formula & space group & case & expt. & theory & remark & result \\
\hline
PuNa3O4 & #69 & point defect Ce_Pu, 1 in 4 & - & DFT (r2SCAN) & - & net spin magnetization integrated over the cell 8 μB; highest spin magnetic moment among all atomic sites 3.163 μB \\
sodium copper trifluoride (NaCuF3) & #62 & (001)-oriented surface, 5.4 Å film & - & hybrid DFT (HSE06) & - & highest spin magnetic moment among all atomic sites 0.823 μB \\
RuNi3SiGe & Pm & - & - & DFT-PBEsol & - & DOS within ~0.4 eV of E_F 0.626 states/eV per atom; energy of mixing ΔE_mix (reference states: RuNi3Ge2 and RuNi3Si2, both in space group Pmc21) 4.756 meV atom⁻¹ \\
W3V(110) slab & #225 & 4.4 Å film & - & mBEEF & - & vacuum work function 4.73 eV \\
BiGaCsH(11-20) slab & #156 & 11.3 Å film & - & hybrid DFT (HSE06) & - & theoretical direct band gap 1.721 eV \\
Al2ScB3N6 & #8 & neutral point defect V_B (site 2 of 3), 36-atom cell & - & optB86b-vdW & - & net spin magnetization integrated over the cell 1 μB; highest spin magnetic moment among all atomic sites 0.425 μB \\
Sn3AlLa4 & #25 & neutral point defect V_La (next to 1 Al and 6 Sn), 32-atom cell, from the pure elements & - & MACE-MPA-0 (machine-learned potential) & - & energy of formation 2.53 eV \\
CaNi2P2O8 & R-3 & neutral O vacancy (3-fold site), 52-atom cell & - & DFT (r2SCAN) & - & net spin magnetization integrated over the cell 0.000 μB; highest spin magnetic moment among all atomic sites 1.698 μB \\
inverse Heusler CoMn2Ge & #216 & point defect Ni_Ge, 1 in 8 & - & DFT (r2SCAN) & doubtful: the average over energy may be far from the value at the Fermi level itself, and can even change the other way & DOS within ~0.4 eV of E_F 0.420 states/eV per atom; spin polarisation near the Fermi level -0.03 % \\
CoCeSb2(101) slab & #129 & 7.8 Å film & - & DFT (LDA) & doubtful: it includes the strain energy of another functional's geometry & surface energy γ 0.96 J/m^2 \\
AgCNS & #58 & point defect Se_S, 6.25% Se & AgCNS (C2/c): band gap 3.4 eV (powder, nanostructure, diffuse reflectance) & PBEsol+D3(BJ) & - & theoretical largest energy gap near the Fermi level 2.076 eV; theoretical energy gap between occupied and unoccupied states 2.076 eV \\
TaRh2Ni & I4/mmm & - & - & DFT (LDA) & doubtful: it includes the strain energy of another functional's geometry & formation energy from the elements -0.43 eV atom⁻¹ \\
fischesserite AuAg3Se2 & - & - & formation enthalpy -77 kJ/mol (at 298 K, by galvanic cell measurements) & LAK & doubtful: it includes the strain energy of another functional's geometry & formation energy from the elements -0.17 eV atom⁻¹ \\
BaCaCuBiO5 & P4mm & - & - & PBEsol+DMFT & doubtful: the cells may be in different spin or electronic states, so their differences needn't come from the stated change & maximum long-time d-shell magnetic moment in the paramagnetic phase 0.038 μB; largest instantaneous d-electron local moment 0.419 μB \\
aluminum (Al) & #213 & (001)-oriented surface, 8.7 Å film & Al (fcc, Fm-3m): work function 4.41 eV ((001) face) & DFT-PBEsol & - & vacuum work function 4.15 eV \\
InZnZr2(100) slab & #139 & 4.3 Å film & - & DFT (LDA) & doubtful: it includes the strain energy of another functional's geometry & surface energy γ 1.67 J/m^2 \\